ordered Hg₀.₂₅Cd₀.₇₅Se [No. 215] was studied in r²SCAN's bands fitted to HSE06's (with spin-orbit coupling), where its Eg used (HSE06+SOC) equals 0.94 eV.
Within r²SCAN+rVV10, Ca1 Cd2 Se4 Zn1 [No. 121] is found to have a phonon thermal conductivity κph in the direction where it is highest, from the Boltzmann equation with r2SCAN at room temperature of 1.93 W m-1 K-1.
beta-gallium(II) sulfide was studied in r²SCAN's bands fitted to HSE06's (with spin-orbit coupling), where its Eg used (HSE06+SOC) equals 2.18 eV.
Au3 Mn1 Pd4 [No. 139] was studied in r²SCAN, with independent particles, where its imaginary part of the film's refractive index at 193 nm equals 1.43 and its n_film(193 nm) equals 1.32.
Sr₂MnGe₂O₇ melilite was studied in r²SCAN+U, where its volume per atom equals 15.2 A^3/atom.
As6 Ba2 Cu7 O24 [No. 2] (element: Cu) was studied in PBEsol+U+V, where its mean linear-response U equals 9.39 eV, its average intersite interaction V with the ligands from linear-response theory equals 1.12 eV and its d character of the VBM (PBEsol+U+V) equals 3 %.
Ni2Mn3O8 [C2/m] (temperature: 300, mass of: Mn, mass: 72.6) was studied in Boltzmann equation in r²SCAN+U, with Mn's mass set to 72.6 (remark: without scattering by spins), where its directionally averaged κL at room temperature from the r2SCAN+U phonon BTE with one element's mass altered equals 28.12 W m-1 K-1, its largest principal value of the r2SCAN+U BTE lattice thermal conductivity tensor at room temperature after mass substitution on one element equals 34.30 W m-1 K-1, its κ_lat along the lowest-conductivity axis (T = 300 K, BTE, r²SCAN+U, mass of one atomic species changed) equals 16.59 W m-1 K-1, its r²SCAN+U Boltzmann-transport phonon thermal conductivity anisotropy factor (maximum/minimum) at room temperature with one element's atomic mass altered equals 2.07, its average isotopically pure lattice thermal conductivity at room temperature (BTE, r2SCAN+U, atomic mass of one element modified) equals 28.46 W m-1 K-1 and its κL along a at room temperature (r2SCAN+U BTE, one element's mass changed) equals 16.82 W m-1 K-1.
ZrIrGe [Pnma] was studied in G0W0 from r²SCAN, where its hot-electron lifetime at 2 eV (G0W0) equals 6.1 fs, its inelastic mean free path (IMFP) of 2 eV electrons from G₀W₀ equals 1.4 nm, its inelastic mean free path (IMFP) of 5 eV electrons from G₀W₀ equals 0.6 nm, its quasihole lifetime at 2 eV from one-shot GW equals 6.6 fs and its hole λ_inel (2 eV, G₀W₀) equals 1.5 nm.
Ag3 Al4 [No. 12] was studied in DFT (r2SCAN), where its volume per atom equals 16.5 A^3/atom.
Ge2 Ho1 Mn2 [No. 139] was studied in DFT (r2SCAN), where its E_form equals -0.58 eV/atom.
calcium orthotellurate [No. 14] was studied in r²SCAN+rVV10, where its G equals 70 GPa and its Young's modulus E equals 179 GPa.
Within DFT (r2SCAN), As2 Fe1 O6 [No. 162] is found to have a computed E_gap of 0.59 eV.
Within r²SCAN+rVV10, the (0001) surface of Sr2NI [R-3m] is found to have a surface energy σ of 0.55 J m-2.
ottemannite tin sesquisulfide [No. 62] was studied in Boltzmann equation in r²SCAN+rVV10, where its relative coherence contribution to the lattice thermal conductivity at room temperature (BTE, r2SCAN) equals 8.00 %, its ratio of largest to smallest principal lattice thermal conductivity at room temperature from the phonon Boltzmann equation at the r²SCAN level equals 5.83, its κ_lat along the lowest-conductivity axis (T = 300 K, BTE, r²SCAN) equals 0.77 W m-1 K-1, its r2SCAN Boltzmann-equation mean phonon linewidth relative to frequency at room temperature equals 2.40 % and its Tr(κL)/3 at room temperature from DFT (r2SCAN) and the Boltzmann transport equation equals 2.09 W m-1 K-1.
Ge1 In2 S4 [No. 12] was studied in DFT (r2SCAN), where its net spin moment equals 0.00 μ_B/atom.
Within DFT (r2SCAN), La12 Ni6 Pb1 [No. 204] is found to have an E_form of -0.31 eV/atom.
Within DFT (r2SCAN), In2 S1 Y2 [No. 166] is found to have a redness minus yellowness (a* − b*) of -8.9.
Within r²SCANh, Ag2 Ge1 Hg1 Se3 Te1 [No. 1] is found to have a computed smallest direct gap of 0.81 eV, a mass density of 6.38 g/cc and a formation energy with respect to competing phases of 18 meV per atom.
ordered ZrGe₁.₅Si₀.₅ [No. 51] was studied in DFT-PBEsol, where its ρ(300 K) for 8 nm × 8 nm wire equals 36.4 micro-ohm cm.
Within r²SCAN+rVV10, As3 Ga1 In2 [No. 119] is found to have an E_form of -0.37 eV/atom.
Ga2 Ge1 Te1 [No. 122] was studied in hybrid DFT (HSE06), where its E_form equals -0.25 eV/atom.
Within DFT (r2SCAN), NaSc2S3 [P63/mmc] is found to have a volume per atom of 19.3 A^3/atom.
As2 Co1 La1 Ni1 [No. 119] was studied in DFT (r2SCAN), where its mass density equals 7.65 g/cc, its formation energy with respect to competing phases equals 38 meV per atom, its cohesive energy equals 4.64 eV/atom and its Fermi-level density of states equals 0.50 per eV per atom.
sillimanite (Al₂SiO₅) was studied in hybrid DFT (HSE06), where its computed E_gap equals 7.11 eV. In the lab, it shows a band gap of 9.1 eV (single crystal, XPS valence edge plus core-level electron energy loss onset).